{"formula": "hexagonal MoMn4N5", "sg": "P63/mmc", "xc": "r2SCAN", "maximum local magnetic moment [μ_B]": 3.51, "net magnetization [T]": 0.00, "magnitude of the spin polarization at the Fermi level [%]": 0.00, "energy gain of the FM state over the most stable alternative spin configuration [meV per magnetic atom]": -159}
{"formula": "GdCrO4", "sg": "I41/amd", "xc": "r2SCAN", "remark": "the magnetic order is undecided", "maximum local magnetic moment [μ_B]": 6.89, "net magnetization [T]": 0.14, "energy gain of the FM state over the most stable alternative spin configuration [meV per magnetic atom]": 0.0, "observed": "ordered moment = 6.8 μB (for Gd, 2 K, neutron powder diffraction), saturation moment per atom = 1.312 μB (powder, 4 K, SQUID magnetometry at 9 T)"}
{"formula": "monoclinic Ti3SrO7", "sg": "P21/m", "case": "interstitial H atom", "xc": "derived from HSE06, and from the study of a defect (r²SCAN, against HSE06's band edges, with one trapped carrier's self-interaction removed), and from the study of a defect (r²SCAN, against HSE06's band edges)", "ΔE_f(H⁺) for E_F at the donor level of hydrogen [eV]": 1.66}
{"formula": "(010) orthorhombic PtFe2Ca surface", "sg": "Cmcm", "xc": "r2SCAN", "surface energy per unit area [J/m^2]": 0.57}
{"formula": "orthorhombic Al2LiO2N", "sg": "Pnnm", "xc": "r²SCAN+rVV10", "rigidity modulus [GPa]": 75, "tensile modulus [GPa]": 191}
{"formula": "trigonal W12Po2Se11S11", "sg": "P3", "xc": "r²SCAN with spin-orbit coupling", "VBM spin splitting (r2SCAN) [meV]": 0.000, "VBM k-linear spin-splitting strength (r2SCAN+SOC) [eV Å]": 0.00, "r2SCAN Rashba fraction of the VBM spin texture [%]": 0.00, "CB-edge spin splitting Δ_c from r2SCAN [meV]": 0.000, "linear spin-splitting coefficient at the conduction band minimum (r2SCAN) [eV Å]": 0.03}
{"formula": "orthorhombic Zn5NaS5I", "sg": "Pca21", "xc": "r²SCAN+rVV10", "net spin moment [Bohr magnetons per atom]": 0.00}
{"formula": "LaLuVO5", "sg": "Pnma", "xc": "HSE06", "average volume per atom [Å³/atom]": 13.9}
{"formula": "Cd7PdCl12F6", "sg": "P312", "case": "(0001) surface", "xc": "r²SCAN+rVV10", "ionisation energy I at the semilocal level [eV]": 8.08, "CBM depth below vacuum (semi-local functional) [eV]": 6.11}
{"formula": "triclinic V4Ba7KO16TeI", "sg": "P1", "xc": "r2SCAN", "average volume per atom [Å³/atom]": 21.5}
{"formula": "orthorhombic Hf3CaN4", "sg": "Cmmm", "xc": "a learned potential, harmonic, on a structure that the potential relaxed and DFT didn't", "minimum optical mode frequency at Γ from a machine-learning force field (MLFF, imaginary modes negative) [cm⁻¹]": 119, "MLIP highest zone-center phonon frequency without the non-analytical correction [cm⁻¹]": 629, "minimum phonon frequency over cell-doubling q-points with a machine-learned interatomic potential (negative values denote imaginary frequencies) [cm⁻¹]": 92, "frequency of the most unstable phonon mode with a machine-learned interatomic potential (negative, or 0 if all modes are stable) [cm⁻¹]": 0, "phonon ω_max (MLIP) [cm⁻¹]": 629, "average phonon frequency from a machine-learning interatomic potential [cm⁻¹]": 341}
{"formula": "tetragonal BeAgNaSiS4", "sg": "I-4", "xc": "r2SCAN", "average volume per atom [Å³/atom]": 19.6}
{"formula": "trigonal BaK2Ge4B14N14", "sg": "P3", "xc": "r2SCAN", "density ρ [g/cm^3]": 2.59, "E_hull (compound itself excluded from the hull) [meV atom⁻¹]": 40, "cohesive energy E_c [eV per atom]": 6.09}
{"formula": "tetragonal PdNi3", "sg": "P4/nmm", "xc": "r2SCAN", "net spin moment [Bohr magnetons per atom]": 0.62, "observed": "Ni0.75Pd0.25 (alloy, Fm-3m): saturation moment per atom = 0.59 μB"}
{"formula": "(021) orthorhombic GaBa3N3 surface", "sg": "Cmcm", "xc": "r2SCAN", "remark": "perhaps lowered by a distortion", "surface energy per unit area [J/m^2]": 0.37}
{"formula": "orthorhombic Al8Ga8GeSi3Sb8Te4", "sg": "P222", "xc": "r²SCAN+rVV10", "incompressibility [GPa]": 57}
{"formula": "orthorhombic SnZnP2", "sg": "Pmc21", "xc": "HSE06", "calculated band gap [eV]": 1.40, "observed": "SnZnP2 (chalcopyrite, I-42d): band gap = 1.45 eV"}
{"formula": "(01-12) trigonal Ga2Cu3Pd surface", "sg": "P-3m1", "case": "slab: large", "xc": "BEEF-vdW, on RPBE's structures", "E_ads(H) from BEEF-vdW [eV]": 0.00, "BEEF-vdW-computed energy of adsorption for CO [eV]": -0.63, "ΔΔE_ads(H − CO) from DFT with BEEF-vdW [eV]": 0.63}
{"formula": "trigonal Si25C23", "sg": "P3m1", "xc": "r2SCAN", "net spin moment [Bohr magnetons per atom]": 0.00}
{"formula": "monoclinic Mo8SnMg23N32", "sg": "Cm", "xc": "r²SCANh", "net spin moment [Bohr magnetons per atom]": 0.00}
{"formula": "monoclinic Zn3Ge5Re4O6N10", "sg": "Cm", "xc": "r2SCAN", "net spin moment [Bohr magnetons per atom]": 0.00}
{"formula": "tetragonal Ca8Sr3Ba5Si8", "sg": "P4mm", "xc": "r²SCAN+rVV10", "incompressibility [GPa]": 34}
{"formula": "(211) tetragonal MnMo2Si2 surface", "sg": "P4/mbm", "xc": "r2SCAN", "surface energy per unit area [J/m^2]": 1.97}
{"formula": "monoclinic Al2Ga2ZnMgTe2Se6", "sg": "P2", "xc": "r²SCAN+rVV10", "density ρ [g/cm^3]": 4.61, "E_hull (compound itself excluded from the hull) [meV atom⁻¹]": 13, "cohesive energy E_c [eV per atom]": 3.60}
{"formula": "cubic Pd2Pr2O7", "sg": "Fd-3m", "xc": "r2SCAN", "average volume per atom [Å³/atom]": 12.9}
{"formula": "tetragonal BeMgF4", "sg": "I-4", "xc": "HSE06", "calculated lowest direct bandgap [eV]": 9.00, "density ρ [g/cm^3]": 1.51, "E_hull (compound itself excluded from the hull) [meV atom⁻¹]": 62}
{"formula": "tetragonal AlLaN2", "sg": "I-42d", "xc": "r²SCAN+rVV10", "net spin moment [Bohr magnetons per atom]": 0.00}
{"formula": "K3ScF6", "sg": "Ia-3", "xc": "r2SCAN", "net spin moment [Bohr magnetons per atom]": 0.00}
{"formula": "monoclinic Zn3Fe3B", "sg": "Pm", "xc": "r2SCAN", "incompressibility [GPa]": 99}
{"formula": "hexagonal TaHf13As14", "sg": "P63", "xc": "r2SCAN", "calculated band gap [eV]": 0.00}
{"formula": "orthorhombic SrLiAs", "sg": "Pnma", "xc": "r2SCAN", "density ρ [g/cm^3]": 4.04, "E_hull (compound itself excluded from the hull) [meV atom⁻¹]": -62, "cohesive energy E_c [eV per atom]": 3.29}
{"formula": "La2SmO4I", "sg": "P4/mmm", "xc": "r2SCAN", "remark": "4f moments left out", "net spin moment [Bohr magnetons per atom]": 0.00}